DFT results

Crystal & Space group & System & measured & Theory & Remark & Result \\
\hline
Ba$_{2}$F$_{2}$FeO$_{2}$ & I4/mmm & - & - & PET-OMat-S (machine-learned potential) & - & volume 18.0 Å³ per atom \\
Ga$_{2}$SiSnSr$_{3}$ & Imm2 & +1.5% shear strain between [001] and [100] & - & DFT (r2SCAN) & - & lowest zone-center optical phonon frequency (negative if imaginary) 58.77 1/cm \\
TaIrAuNi & I-4m2 & - & - & hybrid DFT (HSE06) & - & formation energy per atom -0.32 eV/atom \\
HgMn$_{4}$S$_{2}$Te$_{3}$ & R3m & on the lattice of HgZn4S2Te3 & - & HISS & - & largest atomic spin magnetic moment 4.592 μ_B \\
AgLa$_{2}$LiO$_{2}$Se$_{2}$ & P$\bar{4}$m2 & - & - & DFT (PBEsol) & doubtful: two programs disagree under PBEsol & linear birefringence (e-ray index minus o-ray index) -0.091 \\
Cu$_{2}$MgS$_{4}$Si & I$\bar{4}$2m & +0.75% biaxial strain in the (001) plane & unstrained Cu2MgS4Si (Pmn21): volume 18.83 Å³/atom (293 K, diffraction) & DFT (r2SCAN) & - & volume 18.7 Å³ per atom \\
NiCuTe & F-43m & at 20 GPa & - & PBEsol+DMFT & - & maximum PM-phase persistent d-shell moment 0.035 μ_B; max. instantaneous d moment 0.888 μ_B; quasi-particle mass in units of the bare band mass 1.109 \\
Ag2CdI4 & I-42m & -1.2% biaxial strain in the (100) plane & - & hybrid DFT (HSE06) & - & volume 39.6 Å³ per atom \\
Cu$_{8}$OSe$_{3}$ & F$\bar{4}$3m & - & - & MACE-MPA-0+D3(BJ) (machine-learned potential) & - & volume 20.1 Å³ per atom \\
Sr2Lu2Cu2Se3S3 & Cm & +1.5% uniaxial strain along [010] & - & DFT (PBEsol) & - & volume 21.7 Å³ per atom \\
KRbRuO2Cl4 & I-4m2 & - & - & vdW-DF-cx & doubtful: the cell and its end members may not have kept one structure & mixing energy relative to Rb$_{2}$RuO$_{2}$Cl$_{4}$ and K$_{2}$RuO$_{2}$Cl$_{4}$ in the I4/mmm structure 2.167 meV/atom \\
Fe$_{2}$Nb$_{2}$PdTi & I4mm & - & - & HSEsol & - & average DOS within approximately ±0.4 eV of the Fermi level 0.481 states/eV per atom \\